Task: estimate the PBEsol+D3(BJ) result for ZnSiS3 (Cc).
Answer: theoretical smallest direct gap 2.466 eV

Q: What does GW (G0W0 from PBE) give for CdZnSe2 (P-4m2)?
A: The theoretical smallest direct gap is 1.580 eV.
Experimentally, CdZnSe2 (alloy, F-43m) has a band gap of 2.1 eV (experimental value quoted from Adachi's 2009 compilation).

Q: What does DFT-PBE give for α-AlH3 ((10-10)-plane biaxial strain: -2.25%, cell clamped out of plane)?
A: The theoretical smallest direct gap is 2.684 eV.
As measured, unstrained AlH3 (R-3c) has an optical gap of 3.72 eV (powder, UV-vis diffuse reflectance absorption edge).

Q: What does HSE06@PBE give for Al3Ga3InN7 (#8)?
A: The theoretical smallest direct gap is 3.011 eV.

Task: estimate the DFT-PBE result for LiNiO6Cl (P312).
Answer: theoretical smallest direct gap 1.248 eV

Q: What does RPBE give for B2NP (#156)?
A: The theoretical smallest direct gap is 0.983 eV.

Task: estimate the DFT-PBEsol result for AgNaIBr (#160).
Answer: theoretical smallest direct gap 1.903 eV

Task: estimate the PBE+U result for Ti2SrBaO6 (#38).
Answer: theoretical smallest direct gap 2.731 eV
As measured, Ti2SrBaO6 (alloy, Pm-3m) has a smallest direct gap of 3.96 eV (film, optical transmittance).

Q: What does DFT (LDA) give for SnTiBa2O6 (#123) (-3% (110) biaxial strain)?
A: The theoretical smallest direct gap is 1.859 eV.

Task: estimate the PBE0@PBE result for LiBiF6 (R-3).
Answer: theoretical smallest direct gap 5.842 eV

Q: What does GW (G0W0 from PBE) give for rutile GeO2 (+1% (001) biaxial strain)?
A: The theoretical smallest direct gap is 3.503 eV.
Experimentally, unstrained GeO2 (rutile, P42/mnm) has a band gap of 4.68 eV.

Q: What does LDA (VWN) give for NaAgTe (Pnma) (at 8 GPa)?
A: The theoretical smallest direct gap is 0.478 eV.